Formula	Space group	System	Method	Remark	Result	lab value
SnGeBi4Te8	-	atomically thin sheet, in-plane uniaxial ε = +2%, ⊥ shortest lattice translation	PBEsol	-	energy relative to the unstrained cell 2.021 meV/atom; uniaxial stress, positive in tension 1.477 N/m	-
Zr10AlPb6Sn	P-31m	-	vdW-DF-cx	-	formation energy -0.41 eV/atom	-
NaLaTi2O6	Fm-3m	-	PBE	-	bulk modulus 180 GPa	-
WTiO4	Cmmm	applied [100]–[001] shear of +3.6%	PBE	-	density of states within about 0.2 eV of the Fermi level 0.624 states/eV per atom; energy relative to the unstrained cell 5.494 meV/atom; shear stress 4.401 GPa	-
Rb3Au3Sb2	R-3m	-	MACE-MPA-0 (machine-learned potential)	-	formation energy -0.47 eV/atom	-
ErFe4Co5Ge4	I4/mcm	-	PBE	-	formation energy -0.24 eV/atom	-
InGaSe2	R3m	-	LDA	doubtful: the gap is so narrow that the bands may be inverted	hole mass (harmonic mean over directions) 0.104 m_e	-
WMo3Te8	Imm2	-2.4% biaxial strain in the (010) plane	rVV10	doubtful	energy relative to the unstrained cell 13.76 meV/atom	-
InAl2N3	Cc	-2.25% biaxial strain in the (001) plane	PBEsol	-	lattice constant a 9.519 Å; lattice constant b 5.512 Å; lattice constant c 6.130 Å; density 5.049 g/cm³; mean distance to the nearest neighbour 1.905 Å; shortest distance from In to its first shell of neighbours 2.109 Å	-
MgCoO2	R-3m	-	PBE	-	formation energy -1.66 eV/atom	-
bcc Fe	Im-3m	-	LDA	-	magnetic moment 2.04 μB/atom	saturation moment per atom 2.2 μB (bulk)
GaAlN2	P3m1	+1% biaxial strain in the (0001) plane	PET-OMAD-S+D3(BJ) (machine-learned potential)	-	volume 10.9 Å³/atom	-
TiSiC2	P63mc	-	r2SCAN	-	volume 11.7 Å³/atom	-
yttrium oxide	R-3c	-	GW (G0W0 from PBE)	-	theoretical band gap 5.92 eV	Y2O3 (Ia-3): optical gap 5.61 eV (polycrystal, Tauc analysis of the UV absorption edge)
SnSiO4	I41md	-	MACE-MPA-0 (machine-learned potential)	-	formation energy -2.18 eV/atom	-
YH2F	P4/mmm	6 GPa	vdW-DF-C09	-	theoretical band gap 2.10 eV	-
Ga4SnO8	C2/m	+3% biaxial strain in the (100) plane	PBE	-	lattice constant a 12.08 Å; lattice constant b 3.232 Å; lattice constant c 10.02 Å; density 5.428 g/cm³; mean distance to the nearest neighbour 1.936 Å; shortest distance from O to its first shell of neighbours 1.880 Å	-
AsTaO4	Cmmm	input structure: Cmmm, No. 65	GW (G0W0 from PBE)	-	theoretical smallest direct gap 2.123 eV	-
WMoSe4	P-6m2	-	PET-OMat-S+D3(BJ) (machine-learned potential)	-	formation energy -0.62 eV/atom	-
NiPb3P4	I-42m	4 GPa	PET-OMat-S (machine-learned potential)	-	volume 24.4 Å³/atom	-
GeSi3O8	C2/m	-	PBE0	-	theoretical band gap 6.73 eV	-
KLiTa2S6	Cmmm	-	MACE-MPA-0 (machine-learned potential)	-	formation energy -0.89 eV/atom	-
ZrSiC2	R3m	in the TiSiC2 lattice	BLYP	-	electron effective mass 0.49 m_e	-
tungsten disulfide	-	atomically thin sheet	PBE	-	ionization potential 5.69 eV	-